DFT results

Task: estimate the r²SCAN+U+rVV10 result for Fe3Sb7O14Br2 (space group R3) (remark: the magnetic order is undecided).
Answer: largest atomic moment 3.88 μB, magnetisation 0.12 T and lead of parallel spins over the best other order -69 meV per magnetic atom

Task: estimate the r²SCAN+rVV10 result for Mg3N2Se2V (space group Pc).
Answer: largest atomic moment 0.84 μB, magnetisation 0.00 T and lead of parallel spins over the best other order -18 meV per magnetic atom

Q: What does r²SCAN+U give for NiO3SrZn (space group Pmmn)?
A: The largest atomic moment is 1.63 μB, the magnetisation is 0.00 T and the lead of parallel spins over the best other order is -28 meV per magnetic atom.

Task: estimate the DFT-HSE06 result for BaV3O8 (space group P21/m).
Answer: largest atomic moment 0.68 μB, magnetisation 0.00 T and lead of parallel spins over the best other order -1 meV per magnetic atom

Task: estimate the r²SCAN+U result for O6V2Zr (space group C2/m).
Answer: largest atomic moment 0.78 μB, magnetisation 0.00 T and lead of parallel spins over the best other order -18 meV per magnetic atom

Task: estimate the DFT-r2SCAN result for CoFeNb (space group Imma).
Answer: largest atomic moment 2.68 μB, magnetisation 1.26 T, size of the spin polarisation at Fermi level 8 % and lead of parallel spins over the best other order 15.2 meV per magnetic atom

Task: estimate the DFT-r2SCAN result for NbSiO4 (space group P1).
Answer: largest atomic moment 0.19 μB, magnetisation 0.00 T and lead of parallel spins over the best other order -11 meV per magnetic atom

Q: What does DFT-HSE06 give for Cu7LaO12 (space group Im-3)?
A: The largest atomic moment is 1.04 μB and the magnetisation is 0.00 T.

Task: estimate the r²SCAN+U result for GeNiO5Tl2 (space group C2/m) (remark: the magnetic order is undecided).
Answer: largest atomic moment 1.69 μB, magnetisation 0.00 T, size of the spin polarisation at Fermi level 0.00 % and lead of parallel spins over the best other order -3 meV per magnetic atom

Q: What does DFT-HSE06 give for IrMgO6Sr2 (space group I4/m)?
A: The largest atomic moment is 1.22 μB, the magnetisation is 0.00 T and the lead of parallel spins over the best other order is -48 meV per magnetic atom.

Task: estimate the DFT-r2SCAN result for Ca2Ru2O7 (space group Ima2).
Answer: largest atomic moment 1.49 μB, magnetisation 0.00 T and lead of parallel spins over the best other order -125 meV per magnetic atom

Q: What does DFT-PBEsol give for Co3NbP2 (space group Amm2)?
A: The largest atomic moment is 0.92 μB, the magnetisation is 0.21 T and the size of the spin polarisation at Fermi level is 18 %.

Task: estimate the DFT-r2SCAN result for CuFe5N4 (space group C2/m).
Answer: largest atomic moment 3.05 μB, magnetisation 0.00 T, size of the spin polarisation at Fermi level 0.00 % and lead of parallel spins over the best other order -60 meV per magnetic atom

Q: What does DFT-r2SCAN give for MnScTi2 (space group F-43m)?
A: The largest atomic moment is 3.94 μB, the magnetisation is 0.03 T, the size of the spin polarisation at Fermi level is 53 % and the lead of parallel spins over the best other order is -289 meV per magnetic atom.

Q: What does DFT-r2SCAN give for L12 Ni3Pd (space group Pm-3m)?
A: The largest atomic moment is 0.88 μB, the magnetisation is 0.67 T, the size of the spin polarisation at Fermi level is 78 % and the lead of parallel spins over the best other order is 88.7 meV per magnetic atom.
Measurements on Ni0.75Pd0.25 (alloy, Fm-3m) find a saturation moment per atom of 0.59 μB.

Q: What does r²SCAN+rVV10 give for IrO6Sn2 (space group Pmn21) (remark: the magnetic order is undecided)?
A: The largest atomic moment is 0.29 μB, the magnetisation is 0.07 T, the size of the spin polarisation at Fermi level is 38 % and the lead of parallel spins over the best other order is 0.0 meV per magnetic atom.